First-principles data

Within DFT (r2SCAN), NbSnS₂Se₂ [No. 156] is found to have a DOS within ~0.2 eV of EF of 0.544 states/eV per atom.
Within DFT-PBEsol, In4SbAs2P [P-42m] is found to have an atomic volume of 29.0 Å^3/atom.
silica [No. 180] (-3% (101̄0) biaxial strain) was studied in non-SCC DFTB (tight binding), where its atomic volume equals 12.7 Å^3/atom. As measured, unstrained SiO2 (P6222) has a volume of 13.23 Å³/atom (diffraction).
Within rigid-ion Morse (force field), lime (calcium oxide) (+3% (001) biaxial strain) is found to have a strain energy of 19.78 meV atom⁻¹ and an average in-plane stress (σxx + σyy)/2 (tensile > 0) of 7.075 GPa.
SrPbSn₂O₆ [No. 123] was studied in DFT-PBEsol, where its conduction-band effective mass equals 0.23 m₀.
PZT 50/50 [No. 38] was studied in DFT-PBEsol, where its lattice parameter along the a axis equals 4.016 angstrom, its unit-cell parameter b equals 8.001 angstrom, its lattice constant c equals 8.386 angstrom, its crystal density equals 8.005 g/cc, its nearest-neighbor distance averaged over all atoms equals 2.035 angstrom and its shortest bond length from Pb to its first coordination sphere equals 2.439 angstrom.
Within DFT-PBE, magnesium chloride [No. 136] (+2% (001) biaxial strain) is found to have a lowest zone-centre optic mode frequency (negative when imaginary) of 38.45 1/cm, an orientationally averaged electronic relative permittivity εr,∞ of 2.935, a directionally averaged long-wavelength refractive index of 1.713 and a double refraction (ne − no) of 0.012. Experimentally, unstrained MgCl2 (chloromagnesite) has a refractive index of 1.675 (at 589 nm, anisotropic crystal).
Ba₂LaNbO₆ [No. 12] (-0.8% (010) biaxial strain) was studied in DFT-PBEsol, where its strain energy equals 1.499 meV atom⁻¹ and its average in-plane stress (σxx + σyy)/2 (tensile > 0) equals -1.909 GPa.
Within PBE+D3(BJ), In₃Ag₅O₄ [No. 12] (remark: doubtful: the average over energy may be far from the value at the Fermi level itself, and can even change the other way) is found to have a DOS within ~0.4 eV of EF of 0.202 states/eV per atom.
Mn₃Pd [No. 187] was studied in DFT (r2SCAN) (remark: doubtful), where its net magnetization equals 1.05 μB/atom.
Within DFT-PBE, Mo₄Ag [No. 69] (uniaxial [010] strain of +1.5%) is found to have a longest Mo–neighbour distance in the first coordination sphere of 3.308 angstrom and a ⟨ε⊥⟩ of -0.435 %.
bismuth antimonate [No. 65] was studied in SevenNet-l3i5+D3(BJ) (machine-learned potential), where its lowest zone-centre optic mode frequency (negative when imaginary) equals 76.13 1/cm.